Calculated properties

PBEsol predicts that SrMn2As2 in P-3m1, #164 (+2% (0001) biaxial strain, out-of-plane dimension fixed) (remark: not the ground state) has a density of states within about 0.2 eV of the Fermi level of 0.869 states/eV per atom, a spin polarisation near the Fermi level of -29.81 %, a largest spin moment on one atom of 2.561 μB, an energy relative to the unstrained cell of 6.269 meV/atom and a mean in-plane stress, positive in tension of 2.584 GPa. In experiments on unstrained SrMn2As2 (trigonal CaAl2Si2-type, P-3m1), the ordered moment is 3.6 μB (for Mn, neutron diffraction). r²SCAN gives CoCuAl in Imma, #74 a density of states within about 0.2 eV of the Fermi level of 0.416 states/eV per atom, a spin polarisation near the Fermi level of 11.97 % and a largest spin moment on one atom of 1.325 μB.